According to PET-OMat-S (machine-learned potential), L21 MnCo2Sn has a volume of 13.4 Å³/atom. Measurements on MnCo2Sn (Fm-3m) find a volume of 13.57 Å³/atom (diffraction).
At the AM05 level, Hf1 Ru1 Si1 (P-6m2) shows a density of states within about 0.4 eV of the Fermi level of 0.676 states/eV per atom.
According to DFT-LDA, Co1 Ge1 Mn1 (Pnma) has a reflectance at 589 nm of 51.12 %, a refractive index at 589 nm of 2.937, an extinction coefficient at 589 nm of 2.921, a refractive index at 193 nm of 1.768 and an extinction coefficient at 193 nm of 2.144.
According to DFT (PBEsol), IrRhSi2 (Pmn21) (2 + 2 superlattice) has a density of states within about 0.4 eV of the Fermi level of 0.321 states/eV per atom.
At the DFT (r2SCAN) level, Co3 Ge2 Ru1 Si2 Y2 (Pmm2) (1:1 superlattice) shows a density of states within about 0.4 eV of the Fermi level of 0.512 states/eV per atom and a spin polarisation near the Fermi level of 13.16 %.
According to DFT (PBEsol), Co1 Mn5 (Cmmm) (remark: doubtful) has an energy of formation of -0.04 eV/atom.
According to hybrid DFT (HSE06), NaCl-type HgSe has a computed band gap of 0.00 eV. Experiment gives HgSe (F-43m) a band gap of 0.0 eV (zero-gap material).
At the DFT (r2SCAN) level, As1 Bi1 Rb2 Sn2 (P3m1) shows an onset of strong absorption (10 per μm) of 1.480 eV, a reflectance at 589 nm of 38.55 %, a refractive index at 589 nm of 3.842, an extinction coefficient at 589 nm of 1.250, a refractive index at 193 nm of 0.838 and an extinction coefficient at 193 nm of 1.425.